First-principles data

HSE06@PBE gives In2Ga6Se5S3 (space group P3m1) (at 1 GPa) a computed bandgap of 1.48 eV. MACE-MPA-0 (machine-learned potential) predicts that Al6P5As (space group P3m1) (remark: without LO-TO splitting) has a highest Γ-point phonon frequency of 445 cm-1. DFT (PBE) predicts that CoPd3Si4 (space group Pm) (at 8 GPa) has a mean atomic volume of 13.6 Å3/atom. PET-MAD-S 1.6 (machine-learned potential) predicts that TaSi2CGe2 (space group P3m1) has a Voigt–Reuss–Hill shear modulus of 44.28 GPa, a Young's modulus (Voigt–Reuss–Hill average) of 118.1 GPa, a C11 of 185.4 GPa, a C12 of 76.58 GPa, a C13 of 84.75 GPa and a C33 of 200.2 GPa. DFT (PBEsol) gives RuCu (space group Pm-3m) a ΔHf of 0.46 eV atom⁻¹. DFT (PBEsol) gives W3Ta3PtAg (space group Pmmm) a lowest zone-center optical phonon frequency (negative if imaginary) of 52.24 cm-1. PW91 gives ordered GaP0.25As0.75 (space group R3m) (-1.5% uniaxial strain along [0001]) a hole conductivity effective mass (directional harmonic mean) of 0.098 m_0. MACE-MPA-0+D3(BJ) (machine-learned potential) predicts that an isolated sheet of Sb2Te3 (antimony(III) telluride) (-1.5% biaxial strain in its plane) (remark: without LO-TO splitting) has a highest Γ-point phonon frequency of 184 cm-1. DFT (PBE) gives LaYCr2O6 (space group R3) (+1% uniaxial strain along [0001]) a mean atomic volume of 11.6 Å3/atom. optB86b-vdW gives Pd2In (space group P63/mmc) (at 6 GPa) an electronic density of states near the Fermi level (within about 0.2 eV) of 0.344 states/eV per atom. GFN1-xTB (tight binding) predicts that AlB3P4 (space group Pmm2) (at 1.5 GPa) (remark: without LO-TO splitting) has a highest Γ-point phonon frequency of 984 cm-1. DFT (LDA) gives LaScO3 (lanthanum scandate) (space group P3m1) a me* of 1.01 m_0. PET-OMAD-S (machine-learned potential) gives InAlP2 (space group P-4m2) a mean atomic volume of 22.8 Å3/atom. DFT (PBE) predicts that HfGe2SiO8 (space group P3) has a me* of 0.86 m_0. DFT (PBE) predicts that an isolated sheet of MnBr2 (manganese bromide) has a maximum site-projected spin moment of 4.437 μB. MACE-MPA-0 (machine-learned potential) gives goethite (HFeO2) (space group Pnma) (+1.5% uniaxial strain along [100]) a mean atomic volume of 9.2 Å3/atom. As measured, unstrained HFeO2 (Pnma) has a volume of 8.63 Å³/atom (273 K, diffraction). PET-MAD-S 1.6 (machine-learned potential) predicts that NaCl-type rubidium iodide has a mean atomic volume of 50.6 Å3/atom. Measurements on it find a volume of 49.47 Å³/atom (diffraction). DFT (PBE) predicts that TaReSe4 (space group P-6m2) (at 1 GPa) has an electronic density of states near the Fermi level (within about 0.2 eV) of 0.785 states/eV per atom. DFT (PBE) predicts that YHO2 (space group Pnma) (on the lattice of ScHO2) has a mean nearest-neighbour distance of 1.401 angstrom and a mean distance between the yttrium site and the 6 closest atoms of 2.188 angstrom. DFT (PBE) predicts that AgSbSe2 (space group P3m1) has a ΔHf of -0.11 eV atom⁻¹. As measured, AgSbSe2 (Fm-3m) has a formation enthalpy of -91 kJ/mol (298 K, EMF). DFT (PBE) predicts that CuPt-ordered In0.5Ga0.5P (+2% biaxial strain in the (0001) plane, other dimensions held) has a lowest zone-center optical phonon frequency (negative if imaginary) of 65.72 cm-1. DFT (PBE) gives LiNO3 (lithium nitrate) (space group R-3c) a low-frequency dielectric constant of 8.3. PBE+D3(BJ) gives Ga4TeSeS2 (space group P3m1) a mean atomic volume of 24.3 Å3/atom. DFT (r2SCAN) gives B20 manganese monosilicide (space group P2_13) (+1.6% uniaxial strain along [111]) (remark: doubtful: the run may have ended in a false, metastable or unconverged electronic or spin state) a net magnetization of 0.95 μB per atom. In the lab, unstrained MnSi (P213) shows a saturation moment per atom of 0.2 μB (magnetization measurement).